* intermetallic NiAu4 [Im-3m]: PBEsol volume per atom 18.4 Å^3/atom
* niobium titanium nitride (Nb3TiN4) [P-6m2]: PBE ΔE_f -1.23 eV atom⁻¹
* copper tantalum sulfide (CuTaS3) [Pnma], biaxially strained by +2.4% in the (001) plane, cell otherwise fixed: PW91 electron band mass 1.14 m_e
* intermetallic CuTi [Pm-3m], using the CuZr cell parameters: WC total magnetic moment per atom 0.44 μB per atom
* niobium zirconium vanadium silicide (NbZrV2Si4) [Pmm2], at 12 GPa: SCAN electronic density of states near the Fermi level (within about 0.2 eV) 0.582 states/eV per atom
* hafnium tin sulfide (HfSnS4), 2D sheet: optB88-vdW ionization potential 6.66 eV
* intermetallic CoSn2 [I4/mcm], +3% equibiaxial strain in (001): PBE electronic density of states near the Fermi level (within about 0.2 eV) 0.607 states/eV per atom, E(ε) − E(0) 20.64 meV/atom, mean in-plane stress σ_∥ (positive = tensile) 5.567 GPa
* GeSSe [Cc]: LDA calculated energy gap 1.70 eV
* Ni2Pt2GeSi3 [Pm], -0.8% [010] uniaxial strain: PBE (remark: doubtful: the k-mesh, or the interpolation on it, may be too coarse) electronic density of states near the Fermi level (within about 0.2 eV) 0.298 states/eV per atom
* PdNi5Sn2 [Pmm2]: rSCAN (remark: doubtful: it includes the strain energy of another functional's geometry) ΔE_f -0.17 eV atom⁻¹
* zinc-blende BP, biaxially strained by +2.25% in the (001) plane, cell otherwise fixed: r2SCAN+D3(BJ)-ATM E(ε) − E(0) 15.44 meV/atom, mean in-plane stress σ_∥ (positive = tensile) 9.075 GPa
* WZ AlAs, uniaxial strain ∥ [11-20]: -3.6%, transverse dimensions constant: GW (G₀W₀@PBE) calculated direct gap E_g,dir 2.546 eV [observed: unstrained AlAs (F-43m): smallest direct gap = 3.1 eV]
* Hf2ZrS2Se4, 2D sheet: PBEsol (remark: without LO-TO splitting) maximum zone-center phonon frequency (no LO-TO splitting) 302 cm⁻¹
* indium gallium aluminum nitride (In2Ga2AlN5) [C2221], uniaxial strain ∥ [010]: +1%, transverse dimensions constant: AM05 direction-averaged hole mass m_h (harmonic mean) 0.264 m_e
* Mo4S3Se3Te2 [Pm], -1% equibiaxial strain in (001): PBE+D3(BJ) unit-cell parameter a 5.611 Å, lattice parameter b 3.249 Å, lattice parameter c 12.82 Å, density ρ 6.905 g/cm3, mean nearest-neighbor separation 2.479 Å, minimum first-shell coordination distance d_min of Te 2.698 Å
* LiScF4 [R-3m]: PBEsol (remark: doubtful) electron band mass 7.74 m_e
* Pt8GeSi7 [Pm]: r2SCAN minimum first-shell coordination distance d_min of Pt 2.399 Å, d_max from Pt to its first coordination shell 2.999 Å
* potassium iron cobalt fluoride (K3Fe2CoF9) [P4/mmm]: r2SCAN total magnetic moment per atom 0.35 μB per atom
* zinc-blende BN, at 1.5 GPa: PBE (remark: without LO-TO splitting) maximum zone-center phonon frequency (no LO-TO splitting) 1033 cm⁻¹ [observed: BN (F-43m) at ambient pressure: highest zone-centre phonon = 1054 cm⁻¹]
* Cs2ClBr [C2/m], +1.6% equibiaxial strain in (001): PET-OMat-S (machine-learned potential) E(ε) − E(0) 1.490 meV/atom, mean in-plane stress σ_∥ (positive = tensile) 0.306 GPa
* intermetallic NiCuIn3 [P3m1], -1.5% [1-100] uniaxial strain: PET-OMat-S (machine-learned potential) volume per atom 18.8 Å^3/atom
* MnCo2Pd5 [Pm]: MACE-MPA-0 (machine-learned potential) volume per atom 14.4 Å^3/atom
* vanadium molybdenum nitride (VMoN2) [R-3m]: optB88-vdW volume per atom 9.6 Å^3/atom
* indium copper oxide (InCuO) [C2/c]: r2SCAN unit-cell parameter a 6.908 Å, lattice parameter b 6.426 Å, lattice parameter c 10.11 Å, density ρ 5.945 g/cm3, mean nearest-neighbor separation 2.003 Å, angle β between the conventional lattice vectors a and c 104.7 degrees